* LiNbSO (Pmm2, no. 25), -0.8% axial strain in the [100] direction: r2SCAN theoretical energy band gap 0.0 eV
* ScNbSi4 (I4/mmm): PBEsol DOS within ~0.2 eV of EF 0.542 states/eV per atom
* HfZr3O8 (P-4m2), +0.8% biaxial strain in the (001) plane: PBE theoretical energy band gap 4.0 eV
* HfZr2S6 (P-3m1, no. 164), +1.5% shear, axes [1-100] and [11-20]: rev-vdW-DF2 (remark: doubtful) electron effective mass m* 0.58 m_0
* Ti3CN2 (Fmmm, no. 69): PBEsol DOS within ~0.4 eV of EF 0.331 states/eV per atom, energy relative to the ordered Cmmm structure 2.611 meV/atom
* HfMoO5 (C2, no. 5): PBEsol formation enthalpy -2.6 eV per atom
* V2O5 (P-1, no. 2), biaxial ε∥ = +2%, (100) plane: PBE+D3(BJ) theoretical energy band gap 1.6 eV [lab value: V2O5 (phase not stated): optical gap = 2.2 eV (undoped)]
* Ba2Zr6BCl17 (I4/m, no. 87), biaxial ε∥ = -2.4%, (110) plane: PET-MAD-S 1.6 (machine-learned potential) average volume per atom 25 Å3/atom [lab value: unstrained Ba2Zr6BCl17 (I4/m): volume = 25.01 Å³/atom (diffraction)]
* Mn3AlSi (Pm-3m, no. 221), under 10 GPa pressure: r2SCAN average volume per atom 15 Å3/atom
* ordered Hg0.5Zn0.5S (P3m1, no. 156), biaxial ε∥ = -1.2%, (0001) plane: Stillinger-Weber (force field) average volume per atom 22 Å3/atom
* CrO3 (Ama2), -0.8% biaxial strain in the (010) plane: PBE+D3(BJ) average volume per atom 14 Å3/atom [lab value: unstrained CrO3 (Ama2): volume = 14.71 Å³/atom (diffraction)]
* Ge2STe (Cm): GLLB-SC (remark: doubtful) electron effective mass m* 0.17 m_0
* La2WMoN6 (Pmm2, no. 25), +2.4% axial strain in the [010] direction: RPBE DOS within ~0.2 eV of EF 0.090 states/eV per atom
* antifluorite Li2O, +1.6% biaxial strain in (111), no Poisson relaxation: GW (G0W0 from PBE) theoretical energy band gap 7.2 eV [lab value: unstrained Li2O (Fm-3m): band gap = 8.0 eV]
* MoSnS4 (P-3m1, no. 164): r2SCAN+rVV10 DOS within ~0.2 eV of EF 0.229 states/eV per atom
* Pb2TiSnO6 (Pmm2, no. 25): LDA (remark: doubtful: it includes the strain energy of another functional's geometry) formation enthalpy -2.0 eV per atom
* InGaAlP3 (Cm): LDA hole conductivity effective mass (directional harmonic mean) 0.245 m_0
* α-B6O, -4.5% axial strain in the [0001] direction: r2SCAN average volume per atom 7 Å3/atom [lab value: unstrained B6O (R-3m): volume = 7.37 Å³/atom (diffraction)]
* CuWO4 (P-1), +3% biaxial strain in the (010) plane, other dimensions held: PBE average nearest-neighbor distance 1.885 Å, d_min(Cu–first shell) 1.959 Å, longest Cu bond length in the first coordination shell 2.072 Å
* ZnAl2O4 spinel (Fd-3m), -1.5% biaxial strain in the (001) plane: PBE theoretical energy band gap 3.9 eV
* cubic perovskite SnHfO3: PBE+U bulk modulus B0 167 GPa
* ZrSi3C2Ge2 (R3m, no. 160), under 10 GPa pressure: PBEsol dilatation ΔV/V -6.833 %
* Sn4ZnS5 (I4/mmm), on the lattice of Sn4ZnSe5: r2SCAN average nearest-neighbor distance 2.455 Å, d_avg (S site to first-shell neighbours) 2.912 Å
* fcc Ti: CHGNet 0.3.0 (machine-learned potential) Hill-averaged shear modulus GH 6.06 GPa, Hill-averaged Young's modulus 17.76 GPa, stiffness matrix element C11 87.90 GPa, stiffness matrix element C12 81.38 GPa, stiffness matrix element C44 9.17 GPa, Poisson's ratio (Voigt–Reuss–Hill average) 0.465 [lab value: Ti (P63/mmc): shear modulus = 43.4 GPa (single crystal, Hill average of measured single-crystal constants), Young's modulus = 110 GPa (approximate), Poisson's ratio = 0.31 (polycrystal, 298 K, typical value, isotropic)]